Simulation summary

PbAgDy (space group P6_3mc) by r2SCAN -> volume per atom 25.2 A^3/atom
CuYCd (space group P-62m) by OFR2 -> volume per atom 20.2 A^3/atom
AgCd3Ca4 (space group Im-3m) by PBEsol -> volume per atom 26.1 A^3/atom
Sn2Ga2Co3 (space group C2/m) by PET-OMat-S (machine-learned potential) -> volume per atom 15.4 A^3/atom
PdSmKO3 (space group C2/m) by MACE-MPA-0+D3(BJ) (machine-learned potential) -> volume per atom 15.4 A^3/atom [observed: volume = 15.23 Å³/atom (294 K, diffraction)]
W5Ta2 (space group C2/m) by r2SCAN -> volume per atom 16.4 A^3/atom
AlCu2S3 (space group Cm) by PBEsol -> volume per atom 17.7 A^3/atom
Sr2Zn2InGa5 (space group C2) by PET-OMat-S (machine-learned potential) -> volume per atom 22.3 A^3/atom
Rh5SiGe2 (space group Pmc2_1) by HSE06 -> volume per atom 13.7 A^3/atom
La5P4As (space group Immm) by r2SCAN -> volume per atom 28.3 A^3/atom
Cu2Pd3 (space group C2/m) by HSE06 -> volume per atom 13.9 A^3/atom
TlCsO2 (space group R-3m) by MACE-MPA-0+D3(BJ) (machine-learned potential) -> volume per atom 18.5 A^3/atom